First-principles data

crystal & space group & case & theory & remark & result & measured \\
\hline
barium chromate(V) (Ba3Cr2O8) & R-3m & - & DFT-r2SCAN & - & ρ_calc 5.25 g cm⁻³; energy relative to the most stable decomposition products -35 meV atom⁻¹; E_coh 5.48 eV/atom & density = 5.25 g/cm³ (hexagonal, 298 K) \\
ordered GeTe0.5Se0.5 & R-3m & - & r2SCAN+rVV10 & - & shear modulus 49 GPa; Young's modulus (Y) 114 GPa & - \\
LaSeF & P63/mmc & - & DFT-r2SCAN & - & V/N 21 Å3/atom & - \\
zinc polonide (ZnPo) & F-43m & - & HSEsol & - & formation enthalpy -0.3 eV/atom & - \\
Zn3Sn2O7 & Cmc21 & - & DFT-HSE06 & - & magnetization M 0.0 μB per atom & - \\
Zr3PtC & Cmcm & (011) slab & DFT-r2SCAN & - & γ_surf 1.9 J/m² & - \\
CaGd2Te4 & I-42d & - & DFT-r2SCAN & - & bulk modulus B0 44 GPa & - \\
YPt4Ag & F-43m & - & r2SCAN+rVV10 & - & magnetization M 0.0 μB per atom & - \\
ordered Hf1.5Ti0.5N & Amm2 & - & a learned potential, harmonic, on a structure that the potential relaxed and DFT didn't & - & frequency of the softest zone-centre optic mode with a machine-learning interatomic potential (negative when imaginary) 36 1/cm; ω_max(Γ) (MLIP, no LO-TO splitting) 586 1/cm; lowest cell-doubling zone-boundary phonon frequency (MLIP, imaginary modes shown as negative) 72 1/cm; most negative phonon frequency (MLIP, 0 if no imaginary modes) 0 1/cm; highest phonon wavenumber calculated with a machine-learning force field 586 1/cm; mean phonon frequency ⟨ω⟩ (MLIP) 287 1/cm & - \\
Y5Si2Sb2 & Cmce & - & DFT-r2SCAN & - & calculated band gap Eg 0.0 eV & - \\
YMoO3 & Pnma & (010) slab & DFT-r2SCAN & may be polar & γ_surf 1.8 J/m² & - \\
Ca3AlSb3 & Pnma & - & Boltzmann equation in r2SCAN & - & fractional contribution of intermode tunnelling to κph at T = 300 K from the phonon Boltzmann equation in r2SCAN 9.21 %; max-to-min anisotropy ratio of the phonon thermal conductivity at 300 K from r²SCAN BTE calculations 2.49; lattice contribution to the thermal conductivity along the least conducting axis at 300 K, calculated by solving the BTE with the r²SCAN functional 1.02 W m⁻¹ K⁻¹; average relative linewidth ⟨Γ/ω⟩ at 300 K from the r2SCAN phonon Boltzmann equation 1.70 %; average κL (r2SCAN, 300 K) 1.7 W m⁻¹ K⁻¹ & - \\
TiVCu & P4/nmm & - & DFT-r2SCAN & - & formation enthalpy -0.1 eV/atom & - \\
beta-NaFeO2-type lithium indium sulfide & - & (120) slab & r2SCAN+rVV10 & - & γ_surf 0.6 J/m² & - \\
CuGeAsTe & Pmn21 & - & DFT-HSE06 & - & ρ_calc 5.75 g cm⁻³; energy relative to the most stable decomposition products 10 meV atom⁻¹ & - \\
B20 PtAl & P213 & - & G0W0 from r2SCAN & - & G0W0 electron lifetime at 2 eV 15.4 fs; mean free path for inelastic scattering of 2 eV electrons at the G0W0 level 9.6 nm; mean free path for inelastic scattering of 5 eV electrons at the G0W0 level 3.8 nm; quasihole lifetime at 2 eV from one-shot GW 11.8 fs; hot-hole inelastic mean free path λh at 2 eV from one-shot GW 3.4 nm & - \\
Li4Ti2O5 & Cmmm & - & DFT-r2SCAN & - & bulk modulus B0 147 GPa & - \\
Sc4NiRh & I422 & (211) slab & DFT-r2SCAN & - & γ_surf 1.4 J/m² & - \\
PdGeTe4 & P2/m & - & r2SCAN+rVV10 & - & magnetization M 0.0 μB per atom & - \\
Cd3AsCl3 & Pnma & - & r2SCAN+rVV10 & - & formation enthalpy -1.0 eV/atom & - \\
NaLiZnS2 & P3m1 & (11-20) slab & r2SCAN+rVV10 & - & γ_surf 0.6 J/m² & - \\
Hf4N3 & C2/m & - & DFT-r2SCAN & - & shear modulus 124 GPa; Young's modulus (Y) 317 GPa & - \\
double perovskite La2FeCrO6 & P21/c & - & r2SCAN+U & - & shear modulus 89 GPa; Young's modulus (Y) 230 GPa & - \\
TiSn2O4 & P42/mbc & - & DFT-HSE06 & - & calculated smallest direct gap 2.09 eV; ρ_calc 5.38 g cm⁻³; energy relative to the most stable decomposition products 34 meV atom⁻¹ & band gap = 1.5 eV (powder, surface photovoltage spectroscopy) \\